Calculated properties

compound & symmetry & system & method & remark & result & expt. \\
\hline
ScGe2SbTe5 & #156 & uniaxial strain ε = +0.8% along [1-100] & rev-vdW-DF2 & - & average strain perpendicular to the loading direction -0.218 % & - \\
Mo4SSe6Te & Pm & - & SevenNet-l3i5+D3(BJ) (machine-learned potential) & without LO-TO splitting & highest Γ-point phonon frequency 387 cm^-1 & - \\
AlP (aluminum phosphide) & #166 & - & PBE+D3(BJ) & doubtful & harmonic average of the effective mass of holes over crystal directions 0.322 m0 & - \\
Sr3HfSn2O9 & P4/mmm & - & GGA-PBE & - & electron effective mass m* 0.27 m0 & - \\
Sn3C2Ge & #119 & - & GGA-PBE & - & cell volume per atom 20.3 Å³ per atom & - \\
Ag2PbSiO4 & #164 & P = 4 GPa & r2SCAN meta-GGA & - & electronic DOS in a window of about ±0.2 eV centered on the Fermi energy 0.140 states/eV per atom & - \\
Si5C4Ge & #160 & - & rev-vdW-DF2 & - & unit cell dimension a 3.059 Å; lattice parameter c 46.96 Å; mass per unit volume 3.418 g/cm³; avg. NN distance rNN 1.944 Å & - \\
AgCo intermetallic & #187 & - & GGA-PBEsol & - & magnetic moment per atom 0.85 μB/atom & - \\
HfSiTe & - & sheet, +0.5% biaxial strain in its plane & r2SCAN meta-GGA & - & workfunction 4.76 eV & - \\
LiAuO (lithium gold oxide) & #70 & uniaxial strain ε = -0.75% along [100] & GGA-PBE & - & unit cell dimension a 7.517 Å; lattice constant b 8.654 Å; lattice parameter c 9.823 Å; mass per unit volume 9.143 g/cm³; avg. NN distance rNN 2.005 Å; shortest Au–neighbor distance in the first coordination shell 2.096 Å & - \\
YSc2GaN4 (yttrium scandium gallium nitride) & #160 & lattice parameters set to YSc2InN4 values & r2SCAN meta-GGA & - & lowest zone-center optical phonon frequency (negative if imaginary) 33.34 cm^-1; average high-frequency dielectric constant 8.928; directionally averaged long-wavelength refractive index 2.988 & - \\
Ge2N2O & #36 & uniaxial strain ε = +3% along [010] & revTPSS & - & computed Eg (direct) 2.860 eV & - \\
InGaNAs & #156 & - & GGA-PBE & - & enthalpy of formation 0.22 eV per atom & - \\
PdIr3SiGe3 & #6 & - & GGA-PBEsol & - & cell volume per atom 15.2 Å³ per atom & - \\
MgGa2GeN4 & #82 & biaxially strained by +3% in the (110) plane, cell otherwise fixed & GGA-PBEsol & - & energy difference ΔE with respect to the unstrained lattice 25.99 meV atom⁻¹; mean in-plane stress σ∥ (positive = tensile) 11.29 GPa & - \\
gray antimony (Sb) & - & - & GGA-PBE & - & cell volume per atom 31.8 Å³ per atom & volume = 30.14 Å³/atom (diffraction) \\
Co3GeSi4 & #146 & - & GGA-PBEsol & - & mass per unit volume 6.262 g/cm³; avg. NN distance rNN 2.349 Å; unit cell dimension a 6.134 Å; lattice parameter c 8.832 Å; average Ge-site bond length (13 nearest neighbors) 2.675 Å & - \\
Li3Au5 & P3m1 & - & GGA-PBEsol & - & enthalpy of formation -0.20 eV per atom & - \\
InAlPAs & #156 & - & PET-MAD-S 1.6+D3(BJ) (machine-learned potential) & - & enthalpy of formation -0.46 eV per atom & - \\
CoCu2 intermetallic & #225 & - & r2SCAN meta-GGA & - & magnetic moment per atom 0.71 μB/atom & - \\
fct FePt & - & +0.5% (001) biaxial strain & PET-OMat-S (machine-learned potential) & - & lowest zone-center optical phonon frequency (negative if imaginary) 182.9 cm^-1 & - \\
Ag2CuSn intermetallic & #11 & - & DFT-LDA & - & enthalpy of formation 0.01 eV per atom & - \\
TiCuSn intermetallic & #186 & [1-100]–[11-20] shear strain: +1.5% & MACE-MPA-0 (machine-learned potential) & - & energy difference ΔE with respect to the unstrained lattice 0.729 meV atom⁻¹; shearing stress (τ) 0.909 GPa & - \\
TiCoGe (titanium cobalt germanide) & #189 & +0.75% (0001) biaxial strain & GGA-PBE & - & highest spin moment of any atom 0.312 μ_B; energy difference ΔE with respect to the unstrained lattice 0.818 meV atom⁻¹; mean in-plane stress σ∥ (positive = tensile) 1.368 GPa & - \\
SnReS3Se & #156 & - & GGA-PBEsol & - & magnetic moment per atom 0.14 μB/atom & - \\
HfGeZr2O8 & #1 & uniaxial strain ∥ [100]: +1.5%, transverse dimensions constant & GGA-PBE & - & avg. NN distance rNN 1.969 Å; shortest Ge–neighbor distance in the first coordination shell 1.835 Å; distance from Ge to its farthest first-shell neighbor 1.939 Å & - \\
VSeTe & #187 & -2.4% (0001) biaxial strain & DFT-LDA & - & magnetic moment per atom 0.23 μB/atom & - \\
fcc Cd & - & - & PET-OMat-S (machine-learned potential) & - & cell volume per atom 22.7 Å³ per atom & Cd (P63/mmc): volume = 21.59 Å³/atom (diffraction) \\
beta-NaFeO2-type LiInS2 & - & [100]–[010] shear strain: +2.25% & PBE+D3(BJ) & - & computed Eg (direct) 2.194 eV & unstrained LiInS2 (Pna21): band gap = 3.56 eV (295 K, optical transmittance) \\
anatase TiO2 & #141 & - & GGA-PBEsol & - & Voigt–Reuss–Hill shear modulus 57.92 GPa; VRH-averaged elastic modulus E 157.8 GPa; relative energy vs. the C2/m polymorph -1.38 meV atom⁻¹; ν (Hill average) 0.363; longitudinal sound speed in the polycrystalline material 8.294 km s⁻¹ & TiO2 (phase not stated): Young's modulus = 283 GPa (298 K, isotropic average from single-crystal elastic constants); TiO2 (rutile, P42/mnm): Poisson's ratio = 0.29 (isotropic polycrystalline average), longitudinal speed of sound = 9.253 km/s (single crystal, 298 K, Hill average from single-crystal constants, ultrasonic pulse); TiO2 (tetragonal): shear modulus = 113 GPa (293 K, polycrystal average from single-crystal data) \\
SnGe & P63/mmc & - & PW91 & doubtful: it includes the strain energy of another functional's geometry & relative energy vs. the I-4m2 polymorph 37.79 meV atom⁻¹ & - \\
Pb2SnI6 (lead tin iodide) & #156 & - & DFT-LDA & - & harmonic average of the effective mass of holes over crystal directions 0.965 m0 & - \\